Computed values

Compound  Symmetry  System  Functional  Computed electronic band gap [eV]  expt.
Tl-1201 (TlSr2CuO5)  -  -  r²SCAN  0.00  -
Hg2PtCl7  #2  -  r²SCAN+rVV10  1.00  -
LiOH  P-3m1  -  r²SCAN+rVV10  4.56  -
RbIF4  I4/mcm  -  HSE06  4.54  -
LuSnSbO6  #149  -  HSE06  4.74  -
Rh3CuSn2  #65  -  PBEsol  0.00  -
Mg8B5N10I  #74  -  r²SCAN  3.18  -
TlCdGaS4  #82  -  HSE06  2.18  -
Y2Co2I  #166  -  r²SCAN  0.00  -
RbNaLi4Sb2  #166  -  HSE06  1.21  -
LiSbO3 (lithium metaantimonate)  #148  -  r²SCAN  3.80  -
LaMgNi4  F-43m  -  r²SCAN  0.00  band gap 0 eV (a metal, no gap)
hexagonal close-packed metallic rhodium  -  -  PBE  0.00  Rh (phase not stated): band gap 0 eV (a metal, no gap)
K3VO4·3H2O  R3  -  HSE06  5.45  -
LaPtTl  #189  -  r²SCAN  0.00  -
TaSe2I2  P-1  -  HSE06+D3  1.56  -
cubic yttrium oxide fluoride  #216  -  r²SCAN+D4  6.33  YOF (R-3m): band gap 7.2 eV (powder)
chalcopyrite silver aluminium telluride  -  -  HSE06  2.12  band gap 2.27 eV (300 K, room-temperature measurement quoted from Tell et al.)
Sc6Cu16Al7  #225  -  r²SCAN  0.00  -
YGaHf2Se6  #162  -  r²SCAN+rVV10  0.00  -
Cs3Pb2F11  #139  -  DD-RSH-CAM with spin-orbit coupling  9.19  -
AcOF  R-3m  -  r²SCAN+rVV10  4.29  -
Sr4Ca2Se3Cl6  #157  start: r²SCAN  GW (G0W0 from r²SCAN)  5.68  -
Ca5S3Cl4  C2/m  -  HSE06  4.51  -
TlInO2Cl2  #13  -  r²SCAN+rVV10  1.81  -
Na3TlI4  Pm-3m  -  HSE06  2.48  -
Cs2NaCaF5  Pmmm  -  r²SCAN  5.80  -
YPt  #63  -  r²SCAN  0.00  -
AgCuI2  #164  -  HSE06+D3  2.57  -
CaCdClF3  P4/nmm  -  r²SCAN+rVV10  3.49  -
Pb4Ta2O9  #143  -  r²SCAN  2.79  -
TaVO5  #14  -  HSE06  3.80  -